Computed values

| compound | symmetry | system | experiment | theory | remark | result |
|---|---|---|---|---|---|---|
| Si3C2Ge(100) slab | Imm2, no. 44 | thickness t = 6.4 Å | - | DFT-PBEsol | - | computed bandgap energy 0.34 eV |
| CsCl-type OsZr | - | neutral Os monovacancy, 32-atom simulation cell, Zr-rich chemical potentials | - | PET-OMAD-S (machine-learned potential) | - | energy of formation 0.56 eV |
| CoFe | - | (100) film, about 8 Å thick | - | DFT-PBE | - | net magnetization 2.25 μB per atom |
| BiSbSeTe2 | C2/m, no. 12 | - | - | DFT-HSE06 | doubtful: the gap is so narrow that the bands may be crossed or inverted | computed bandgap energy 0.07 eV |
| Bi3Sb3Se4Te5 | Cm | sheet, 1 layer | - | HSE06@PBE | doubtful | electron affinity 4.22 eV |
| η-AuSn4(001) slab | Ccce, no. 68 | thickness t = 6.6 Å | - | DFT-PBE | doubtful | density of states within about 0.2 eV of the Fermi energy 0.424 states/eV per atom |
| full-Heusler MnCo2Ge | - | - | ordered moment 3.25 μB (for Mn, XMCD) | PW91 | - | density of states within about 0.4 eV of the Fermi energy 0.389 states/eV per atom; largest on-site spin moment 2.969 Bohr magnetons |
| GaAlO3 | R32, no. 155 | neutral Ga monovacancy, 40-atom simulation cell | - | DFT-PBE | - | M_tot per cell 3 Bohr magnetons; largest on-site spin moment 0.406 Bohr magnetons |
| Si2CGe | P3m1, no. 156 | neutral Si monovacancy (site 4 of 6), 36-atom cell, chemical potentials of the pure elements | - | DFT-PBEsol | doubtful | energy of formation -1.29 eV |
| rock-salt TiC | Fm-3m | (001) surface, 12.9 Å film | work function 3.8 eV ((001) face, experiment quoted from Oshima et al.) | DFT-PBEsol | - | workfunction 4.61 eV |
| Ga2AlP3 | P3m1 | (11-20) surface, 5.8 Å film | - | HSE06@PBE | - | electron affinity 4.87 eV |
| HfGeO4(001) slab | I41/a, no. 88 | thickness t = 8.0 Å | - | DFT-PBEsol | - | computed bandgap energy 3.39 eV |